First-principles data

ZrSi2C3 (P63mc) / DFT-PBEsol (remark: without LO-TO splitting) / maximum zone-center phonon frequency (no LO-TO splitting) 859 cm-1
LaScIn<sub>6</sub> (P4/mmm), +3.6% isotropic strain within the (001) plane / DFT-PBEsol / a 4.765 angstrom / c-axis lattice parameter 8.861 angstrom / ρ<sub>calc</sub> 7.203 g/cm3 / average nearest-neighbor distance ⟨d<sub>NN</sub>⟩ 3.212 angstrom / shortest bond length from In to its first coordination sphere 3.169 angstrom / longest In–X distance (X = first-shell neighbor) 3.370 angstrom
TlPbI<sub>3</sub> (Cmcm) / DFT-r2SCAN / ρ<sub>calc</sub> 6.228 g/cm3 / average nearest-neighbor distance ⟨d<sub>NN</sub>⟩ 3.284 angstrom / a 4.661 angstrom / b lattice parameter 15.23 angstrom / c-axis lattice parameter 11.90 angstrom / mean bond length between the Pb site and its 6 nearest neighbours 3.240 angstrom [expt.: density = 6.44 g/cm³ (X-ray density from unit cell), a = 4.622, b = 14.871, c = 11.814 Å (295 K, powder X-ray diffraction, on the paper's own axes)]
Sr<sub>2</sub>Sn<sub>2</sub>VO<sub>6</sub> (Cmce) / PBE+U / a 5.270 angstrom / b lattice parameter 23.94 angstrom / c-axis lattice parameter 5.642 angstrom
Pb<sub>4</sub>Sb<sub>2</sub>S<sub>5</sub>Te<sub>2</sub> (R-3m) / r²SCAN+rVV10 / a 4.186 angstrom / c-axis lattice parameter 71.25 angstrom / ρ<sub>calc</sub> 6.856 g/cm3 / average nearest-neighbor distance ⟨d<sub>NN</sub>⟩ 2.958 angstrom
CaNi<sub>4</sub>O<sub>8</sub> (R-3m), (0001) biaxial strain, ε<sub>∥</sub> = -3.6%, ε<sub>⊥</sub> = 0 / DFT-PBE / highest spin magnetic moment among all atomic sites 1.085 μB / strain-induced change in total energy 33.08 meV atom⁻¹ / average in-plane stress (tensile positive) -12.21 GPa
SrCa<sub>2</sub>Co<sub>2</sub>O<sub>6</sub> (I4/mmm) / DFT-r2SCAN / highest spin magnetic moment among all atomic sites 2.710 μB
MgZn<sub>4</sub>O<sub>5</sub> (C2/m), -1.5% isotropic strain within the (001) plane / r²SCAN+D4 / average electron effective mass 0.25 m_e